BaSrHfZrO6 [P4/nmm], strained +4.5% in shear between [001] and [110] by DFT-PBEsol -> theoretical band-gap energy 3.2 eV
CsCl-type CsBr [Pm-3m], +2.4% biaxial strain in (110), no Poisson relaxation by DFT-PBEsol (remark: without LO-TO splitting) -> top zone-centre optical mode 64 cm^-1; vs expt.: unstrained CsBr (Pm-3m): highest zone-centre phonon = 76.39 cm⁻¹ (measured phonon dispersion)
Sn2Ge5Si5 [Pm] by DFT-PBEsol -> atomic volume 23 Å³/atom
Cu2Sb-type Mn2Sb by DFT-PBE (remark: not the ground state) -> electronic density of states near the Fermi level (within about 0.2 eV) 0.907 states/eV per atom, spin polarization near the Fermi level -43.41 %, largest local magnetic moment (spin contribution) 3.117 μ_B; vs expt.: ordered moment = 2.13 μB (Cu2Sb type, for Mn, Mn I site)
orthorhombic tridymite (SiO2) [C222_1] by Tersoff (force field) -> atomic volume 16 Å³/atom; vs expt.: volume = 15.08 Å³/atom (diffraction)
SbTaBi2Br2 [P-6m2] by SevenNet-l3i5 (machine-learned potential) (remark: doubtful: it includes the strain energy of another functional's geometry) -> formation energy 0.0 eV per atom
Sr3TiMoO7 [I4mm], +1% biaxial strain in the (100) plane by DFT-PBEsol -> electronic density of states near the Fermi level (within about 0.4 eV) 0.229 states/eV per atom
FeGeO3 [C2/c], +3% biaxial strain in the (001) plane by HSE03 -> magnetization M 0.8 μB/atom
TlLuTe2 [R-3m], cell parameters taken from TlSbTe2 by DFT-PBEsol -> lowest Γ-point phonon frequency excluding acoustic modes (imaginary reported as negative) 48.49 cm^-1
CuSnO2 [P4mm] by rVV10 (remark: doubtful) -> lattice parameter c 4.328 Å
TaMoS4 [P-6m2] by rSCAN -> theoretical band-gap energy 0.0 eV
IrAl2 [P4/mmm] by MACE-MPA-0 (machine-learned potential) -> lowest Γ-point phonon frequency excluding acoustic modes (imaginary reported as negative) 161.8 cm^-1
InGaN2 [Pna21] by DFT-PBEsol -> theoretical band-gap energy 0.6 eV; vs expt.: In0.5Ga0.5N (alloy, wurtzite, P63mc): band gap = 1.75 eV (film, 295 K, optical absorption)
Al2TeSe [R3m] by GW (G₀W₀@PBE) -> theoretical band-gap energy 1.6 eV
zinc-blende AlP [F-43m] by RPBE (remark: without LO-TO splitting) -> top zone-centre optical mode 420 cm^-1; vs expt.: zone-centre TO phonon = 54.5 meV (zincblende)
LiInPb2O6 [Pmm2] by DFT-PBEsol -> theoretical band-gap energy 0.0 eV
La2TlCoO6 [P2_1/c] by PBE+U -> atomic volume 14 Å³/atom
Eu2AgCuP2 [P-6m2] by DFT-PBEsol (remark: doubtful) -> electronic density of states near the Fermi level (within about 0.2 eV) 0.875 states/eV per atom, spin polarization near the Fermi level 95.02 %
KLiMnO3 [Cmcm] by PBE+U -> magnetization M 0.0 μB/atom
CuV2S4 [Fd-3m], at 4.5 GPa by DFT-PBEsol -> a 9.530 Å, theoretical density 4.508 g cm⁻³, nearest-neighbor distance averaged over all atoms 2.197 Å, minimum first-shell coordination distance d_min of V 2.339 Å, distance from vanadium to the furthest atom in its first coordination sphere 2.339 Å, relative volume change -6.275 %; vs expt.: CuV2S4 (spinel, Fd-3m) at ambient pressure: a = 9.824 Å, density = 4.12 g/cm³ (X-ray density)
Cs4Au6S5 [P31m], uniaxial strain ∥ [0001]: +1.5% by DFT-r2SCAN -> theoretical lowest direct bandgap 2.610 eV
B2 AuY [Pm-3m] by DFT-PBEsol (remark: without LO-TO splitting) -> top zone-centre optical mode 105 cm^-1
L12 TiAl3 [Pm-3m] by DFT (LDA) -> atomic volume 15 Å³/atom
Al6P5N [P31m] by GFN1-xTB (tight binding) -> atomic volume 20 Å³/atom
CaSrTi2O6 [P4/mmm] by DFT-r2SCAN -> atomic volume 12 Å³/atom
SnHfSiO6 [P2] by DFT-PBE -> theoretical band-gap energy 3.5 eV
Sc2V2GeSi [P4mm], uniaxial strain ∥ [100]: +1% by DFT (LDA) -> magnetization M 0.0 μB/atom
Zn5Se2Te3 [Cm] by HSE06@PBE -> theoretical lowest direct bandgap 1.709 eV
hexagonal CdTe [P6_3mc] by DFT-PBE -> direction-averaged hole mass mh (harmonic mean) 0.168 m_e, polycrystalline shear modulus in the Voigt-Reuss-Hill approximation 12.99 GPa, E_Hill 34.68 GPa, elastic stiffness constant C11 53.37 GPa, elastic stiffness constant C12 28.35 GPa; vs expt.: CdTe (F-43m): hole mass = 0.63 m_e, shear modulus = 14.2 GPa, Young's modulus = 36.5 GPa (polycrystal, 298 K, hot-pressed)
Mn [Im-3m] by DFT-PBE (remark: not the ground state) -> electronic density of states near the Fermi level (within about 0.2 eV) 2.057 states/eV per atom, average Fermi velocity 2.616 10⁵ m/s, spin polarization near the Fermi level 52.02 %, elastic stiffness constant C11 265.6 GPa, elastic stiffness constant C12 241.8 GPa, elastic stiffness constant C44 140.1 GPa
TiSiO4 [P2], uniaxial strain ∥ [010]: -1.6% by DFT-HSE06 -> theoretical lowest direct bandgap 5.822 eV
TaNbMoP3 [Amm2] by PET-OMat-S (machine-learned potential) -> polycrystalline shear modulus in the Voigt-Reuss-Hill approximation 122.5 GPa, E_Hill 303.9 GPa, Poisson's ratio νH in the Hill approximation 0.241, polycrystalline longitudinal sound velocity 6.596 km/s, vt (polycrystal) 3.854 km/s, Debye temperature (elastic) 510.0 K